- tetragonal SrCa₃Sn₂ [I-42d]: r²SCAN E_f -0.74 eV atom⁻¹
- tetragonal TaCo₂Os [P4/mmm]: r²SCAN E_f -0.13 eV atom⁻¹
- rhombohedral Ca₂MgCdS₄ [R-3m]: r2SCAN+rVV10 E_f -1.83 eV atom⁻¹
- monoclinic beryllium sulfate [Pc]: PBE0 E_f -1.92 eV atom⁻¹; vs lab value: BeSO4 (tetragonal, I-4): formation enthalpy -1200.8 kJ/mol, or -2.0742 eV/atom (298 K)
- rhombohedral praseodymium aluminate: r²SCAN E_f -3.58 eV atom⁻¹
- monoclinic InGaS₂ [P2/m]: r²SCAN E_f -0.69 eV atom⁻¹
- rhombohedral Tb₂PdAl₃ [R-3m]: PBE E_f -0.69 eV atom⁻¹
- monoclinic Ag₃SiF₇ [Cm]: HSE06 E_f -2.13 eV atom⁻¹
- cubic LaRh [Fm-3m]: r²SCAN E_f -0.65 eV atom⁻¹; vs lab value: LaRh (Cmcm): formation enthalpy -113 kJ/mol (298 K, high temperature calorimetry)
- monoclinic Ca₂H(BH₄)₃ [C2]: r²SCAN E_f -0.39 eV atom⁻¹
- monoclinic magnesium tetraphosphide [P2₁/c]: r²SCAN E_f -0.40 eV atom⁻¹
- cubic thorium monoantimonide [Fm-3m]: r2SCAN+rVV10 E_f -1.08 eV atom⁻¹
- Sr3Ni2O5 [Immm]: r2SCAN+U E_f -2.23 eV atom⁻¹
- Fe8Ge3O16 [P1]: r2SCAN+U E_f -1.70 eV atom⁻¹
- orthorhombic indium oxyfluoride [Pbcm]: r²SCAN E_f -2.27 eV atom⁻¹
- LaAuGe [P63mc]: r²SCAN E_f -0.98 eV atom⁻¹
- monoclinic RbSn₂IF₄ [C2/m]: HSE06 E_f -2.11 eV atom⁻¹
- hexagonal UPdSn [P6₃/mmc]: r²SCAN E_f -0.55 eV atom⁻¹
- niobium indium carbide MAX phase: r²SCAN E_f -0.53 eV atom⁻¹
- rhombohedral Mn₃Rh₄Bi [R-3m]: r2SCAN+rVV10 E_f -0.37 eV atom⁻¹
- monoclinic nickel disulfide [C2/m]: PBE E_f -0.24 eV atom⁻¹; vs lab value: NiS2 (Pa-3): formation enthalpy -124.9 kJ/mol (298 K)
- Ti2PTe2 [P-3m1]: rev-vdW-DF2 E_f -0.94 eV atom⁻¹
- tetragonal AgBiCr₂O₈ [I-4]: r²SCAN E_f -1.54 eV atom⁻¹
- PdIF [I4mm]: rev-vdW-DF2 E_f -0.65 eV atom⁻¹